First-principles data

At the revTPSS level, a sheet of ordered W0.5Mo0.5O3 shows a theoretical band gap of 1.34 eV. At the DFT-LDA level, Zn2GaAl3O8 in Cm, No. 8 (+2.4% biaxial strain in the (100) plane, other dimensions held) shows a theoretical band gap of 2.27 eV. According to GW (G₀W₀@PBE), Sc2AlN3 in Immm, No. 71 (+6.75% shear strain between [001] and [100]) has a theoretical band gap of 1.41 eV. At the HSE06@PBE level, ZnAl6SiN8 in Pm, No. 6 (-1.5% biaxial strain in the (010) plane) shows a theoretical band gap of 4.95 eV. In experiments on In2O3 (Ia-3), the band gap is 2.8 eV (indirect). According to HSE06@PBE, bixbyite In2O3 has a theoretical band gap of 2.52 eV. According to HSE06@PBE, W2MoO9 in Cmmm (+1.5% uniaxial strain along [001]) has a theoretical band gap of 1.82 eV. At the r2SCAN meta-GGA level, ScInGa2O6 in R3, No. 146 (+1.5% biaxial strain in the (0001) plane) shows a theoretical band gap of 3.24 eV. According to DFT-LDA, Nb2Si3C5 in R3m, No. 160 (at 2 GPa) has a theoretical band gap of 0.00 eV. As measured, unstrained C (diamond II, Fd-3m) has a band gap of 5.47 eV. At the GW (G₀W₀@PBE) level, C in Fd-3m (-3% biaxial strain in the (001) plane) shows a theoretical band gap of 5.18 eV. According to r2SCAN meta-GGA, Sn3Ge2Pb9 in R3m, No. 160 has a theoretical band gap of 0.00 eV. According to PBE+D4, perovskite KMgF3 (+3% uniaxial strain along [110], other dimensions held) has a theoretical band gap of 6.64 eV. At the AM05 level, NaLi5Sb2 in P3m1 shows a theoretical band gap of 0.62 eV. Experiment gives unstrained CdTe (F-43m) a band gap of 1.5 eV (single crystal, 300 K, photoacoustic absorption edge). At the PBE+SOC level, zinc-blende CdTe in F-43m (on the lattice of HgTe) shows a theoretical band gap of 0.25 eV. According to HSE06@PBE, a sheet of BiSb3Se4Te2 (+1.6% biaxial strain in its plane) has a theoretical band gap of 1.18 eV. Experiment gives unstrained ZnSe0.5Te0.5 (alloy, F-43m) a band gap of 2.3 eV. At the DFT (PBE) level, Zn2SeTe in R3m (-2% biaxial strain in the (0001) plane) shows a theoretical band gap of 0.45 eV. According to DFT (PBE), GeHf5N8 in Pm has a theoretical band gap of 1.28 eV. As measured, Al2SiO5 (P-1) has a band gap of 9.4 eV (kyanite, 300 K, normal-incidence specular reflectance). According to DFT (PBEsol), kyanite (Al2SiO5) in P-1 has a theoretical band gap of 5.53 eV. According to LDA+U, BaSrMn2O6 in P-6m2, No. 187 (-1.2% uniaxial strain along [1-100]) (remark: not the ground state) has a theoretical band gap of 1.55 eV. According to PBE0@PBE, MgCdZn2O4 in P3m1, No. 156 (+0.75% biaxial strain in the (11-20) plane) has a theoretical band gap of 2.74 eV. According to GW (G₀W₀@PBE), ScGa2Al3N6 in Cm, No. 8 has a theoretical band gap of 4.43 eV. According to DFT (PBEsol), CoRu in P2/m, No. 10 has a theoretical band gap of 0.00 eV. According to PBEsol+U, huntite-type LaFe3B4O12 (+0.75% biaxial strain in the (0001) plane) (remark: not the ground state) has a theoretical band gap of 2.01 eV. According to GW (G₀W₀@PBE), 2H-CuAlO2 in P63/mmc, No. 194 (+2.4% biaxial strain in the (0001) plane) has a theoretical band gap of 3.12 eV. Experimentally, MoSSe (P3m1) has an optical gap of 1.68 eV (film, 1 layer, photoluminescence). According to GW (G₀W₀@LDA), MoSSe in P-6m2, No. 187 (+1.6% biaxial strain in the (0001) plane, other dimensions held) (remark: doubtful) has a theoretical band gap of 0.82 eV. According to HSE06@PBE, Cs2Ge2Cl3Br3 in Cm, No. 8 (at 1 GPa) has a theoretical band gap of 0.94 eV. At the r2SCAN meta-GGA level, HfZr4AlN6 in Pm shows a theoretical band gap of 0.00 eV. Experiment gives Cu2O (Pn-3m) a band gap of 2.17 eV (300 K, direct). At the GW (G₀W₀@PBE) level, cuprite Cu2O shows a theoretical band gap of 1.22 eV. According to rev-vdW-DF2, WRu2 in Fd-3m, No. 227 has a theoretical band gap of 0.00 eV. According to DFT (PBEsol), antifluorite Li2S in Fm-3m, No. 225 has a theoretical band gap of 3.20 eV. When Ga0.5In0.5As (alloy, F-43m) is measured, the band gap is 0.72 eV (polycrystal, 300 K, direct, n = 5e16 to 2.5e18 cm-3, photoconductivity). At the r²SCAN0 level, CuAu-I ordered Ga0.5In0.5As in P-4m2, No. 115 (+1% biaxial strain in the (001) plane) shows a theoretical band gap of 1.54 eV. According to DFT-LDA, HfZr2TiSi4 in Pmm2 (at 12 GPa) has a theoretical band gap of 0.00 eV. According to HSE06@PBE, LuAlO3 in R3c, No. 161 has a theoretical band gap of 6.98 eV.